Calculated properties

[PBE+D3(BJ)] WMoS4 (Pm, no. 6): a-axis lattice constant = 5.467 Å, b = 3.156 Å, lattice constant c = 6.288 Å, theoretical density = 6.524 g/cm3, average nearest-neighbor distance ⟨d_NN⟩ = 2.402 Å, angle β between the conventional lattice vectors a and c = 106.8 degrees
[PBE+D3(BJ)] 3R-NbS2 (R3m, no. 160): a-axis lattice constant = 3.299 Å, lattice constant c = 17.64 Å, theoretical density = 4.703 g/cm3, average nearest-neighbor distance ⟨d_NN⟩ = 2.465 Å, average interlayer spacing = 5.882 Å [experiment: a = 3.33, c = 17.81 Å (rhombohedral), density 4.4 g/cm³ (rhombohedral, 298 K)]
[DFT-PBEsol] HfPtSi (Pnma, no. 62), silver at the platinum position, 12.5% Ag-doped: a-axis lattice constant = 6.527 Å, b = 3.877 Å, lattice constant c = 7.514 Å, average distance from the impurity site to the 12 nearest atoms = 2.830 Å, change in cell volume per atom = 0.614 %
[PBE+D3(BJ)] Sb2Se2Te (R-3m, no. 166), magnesium at the antimony position, 7.14% Mg-doped: a-axis lattice constant = 4.082 Å, lattice constant c = 28.64 Å, average distance from the impurity site to the 6 nearest atoms = 2.877 Å, change in cell volume per atom = -1.085 %
[DFT-PBEsol] Sc3In2N5 (Immm): a-axis lattice constant = 3.229 Å, b = 4.552 Å, lattice constant c = 16.00 Å, theoretical density = 6.137 g/cm3, average nearest-neighbor distance ⟨d_NN⟩ = 2.246 Å, average nearest-neighbor distance around In (CN = 6) = 2.305 Å
[PBE+D3(BJ)] SnPtS4 (P2/m, no. 10), -2.25% biaxial epitaxial strain on (001), i.e. {10-10} referred to the hexagonal parent cell: a-axis lattice constant = 5.181 Å, b = 3.547 Å, lattice constant c = 6.316 Å
[DFT-PBEsol] Ga2NP (P3m1): a-axis lattice constant = 3.503 Å, lattice constant c = 5.839 Å, theoretical density = 4.935 g/cm3, average nearest-neighbor distance ⟨d_NN⟩ = 2.064 Å, separation of the closest pair of atoms = 1.955 Å
[DFT-PBE] Li2TaNbO6 (R3): a-axis lattice constant = 5.187 Å, lattice constant c = 13.96 Å, theoretical density = 5.878 g/cm3, average nearest-neighbor distance ⟨d_NN⟩ = 1.940 Å, average nearest-neighbor distance around Li (CN = 6) = 2.178 Å
[DFT-PBEsol] Ga7P4As2Sb (P1, no. 1): a-axis lattice constant = 3.957 Å, b = 6.844 Å, lattice constant c = 11.87 Å
[DFT-PBE] SiO2 (P1, no. 1), arsenic at the oxygen position (site 3 of 8), 1 in every 16 substituted: a-axis lattice constant = 4.885 Å, b = 7.323 Å, lattice constant c = 7.212 Å, average distance from the impurity site to the 2 nearest atoms = 2.310 Å, change in cell volume per atom = 2.317 %
[DFT-PBEsol] Hf4CN3 (Cmmm, no. 65): a-axis lattice constant = 6.402 Å, b = 9.048 Å, lattice constant c = 3.203 Å
[DFT (LDA)] In2GaAlSb4 (Pmm2, no. 25): a-axis lattice constant = 4.439 Å, b = 8.880 Å, lattice constant c = 6.265 Å, theoretical density = 5.469 g/cm3, average nearest-neighbor distance ⟨d_NN⟩ = 2.684 Å, average nearest-neighbor distance around Sb (CN = 4) = 2.718 Å
[DFT-PBE] Ta3Ge2Si4 (C222, no. 21): a-axis lattice constant = 4.867 Å, b = 8.464 Å, lattice constant c = 6.670 Å, theoretical density = 9.675 g/cm3, average nearest-neighbor distance ⟨d_NN⟩ = 2.589 Å, separation of the closest pair of atoms = 2.539 Å
[DFT-PBE] Y2Al2GeSi (C2/m, no. 12), arsenic at the germanium position, 25% As-doped: a-axis lattice constant = 15.46 Å, b = 4.052 Å, lattice constant c = 10.38 Å, average distance from the impurity site to the 9 nearest atoms = 2.900 Å, change in cell volume per atom = 0.007 %
[DFT-PBEsol] Ga3AlO6 (Cm), Sc substituting for Ga (site 3 of 3), 1 in 9: a-axis lattice constant = 12.05 Å, b = 3.015 Å, lattice constant c = 5.900 Å, average distance from the impurity site to the 4 nearest atoms = 1.963 Å, change in cell volume per atom = 1.295 %
[DFT-PBEsol] SiGe (Cm): a-axis lattice constant = 9.559 Å, b = 3.916 Å, lattice constant c = 15.21 Å
[DFT-r2SCAN] Ga5PAs4 (Cm, no. 8), germanium at the arsenic position (site 1 of 2), 1 in every 12 substituted: a-axis lattice constant = 6.870 Å, b = 19.91 Å, lattice constant c = 3.968 Å, average distance from the impurity site to the 4 nearest atoms = 2.415 Å, change in cell volume per atom = 0.073 %
[DFT-PBEsol] Sr2CN2Cl2 (C2/m, no. 12): a-axis lattice constant = 9.606 Å, b = 4.231 Å, lattice constant c = 7.190 Å, theoretical density = 3.286 g/cm3, average nearest-neighbor distance ⟨d_NN⟩ = 2.122 Å, angle β between the conventional lattice vectors a and c = 98.22 degrees [experiment: a = 9.623, b = 4.251, c = 7.25 Å (single crystal, single-crystal structure determination, on the paper's own axes)]
[DFT-r2SCAN] zinc blende GaN, oxygen at the nitrogen position, 1 in every 16 substituted: a-axis lattice constant = 4.518 Å, average distance from the impurity site to the 4 nearest atoms = 2.027 Å, change in cell volume per atom = 1.338 %
[DFT (LDA)] Ga3AlAs2Sb2 (P3m1, no. 156): a-axis lattice constant = 4.123 Å, lattice constant c = 13.58 Å
[DFT-r2SCAN] Al2O3 (R3m, no. 160): a-axis lattice constant = 3.002 Å, lattice constant c = 17.32 Å
[PBE+D3(BJ)] NbWTe4 (Cm, no. 8): a-axis lattice constant = 13.45 Å, b = 3.579 Å, lattice constant c = 6.178 Å, theoretical density = 8.898 g/cm3, average nearest-neighbor distance ⟨d_NN⟩ = 2.726 Å, angle β between the conventional lattice vectors a and c = 98.91 degrees
[DFT-PBE] Li2InAlS4 (I-4, no. 82), gallium at the indium position, 1 in every 4 substituted: a-axis lattice constant = 5.672 Å, lattice constant c = 10.67 Å, average distance from the impurity site to the 4 nearest atoms = 2.332 Å, change in cell volume per atom = -1.477 %
[DFT-PBE] Cu2SSe (P3m1), Sb substituting for Se (site 3 of 3), 11.1% Sb: a-axis lattice constant = 3.869 Å, lattice constant c = 17.32 Å, average distance from the impurity site to the 5 nearest atoms = 2.552 Å, change in cell volume per atom = 0.315 %